At the PET-MAD-S 1.6 (machine-learned potential) level, SrAg2Se2 (P-3m1, #164) shows an E_form of -1.04 eV per atom.
At the PET-MAD-S 1.6 (machine-learned potential) level, Mg6Pd2Ga (P-3m1, #164) shows an E_form of -0.35 eV per atom.
At the r2SCAN level, K2TaBiO6 (Fm-3m, #225) shows an E_form of -2.07 eV per atom.
At the MACE-MPA-0+D3(BJ) (machine-learned potential) level, Sn3SiO8 (P3) shows an E_form of -1.81 eV per atom.
At the r2SCAN level, ordered K0.5Li0.5BO2 (I-4, #82) shows an E_form of -2.23 eV per atom.
According to HSE06, Ni2CuAl (P4/mmm, #123) (remark: doubtful: it includes the strain energy of another functional's geometry) has an E_form of -0.40 eV per atom. Experimentally, Ni2CuAl (alloy, Pm-3m) has a formation enthalpy of -155.6 kJ/mol (high-temperature direct reaction calorimetry).
At the LDA level, Ag5Cu (Pmmm, #47) shows an E_form of 0.06 eV per atom.
According to r2SCAN-L, Pt2Al3 (P-3m1) has an E_form of -0.98 eV per atom. In the lab, it shows a formation enthalpy of -0.9846 eV/atom (quoted from the de Boer and Pretorius compilations).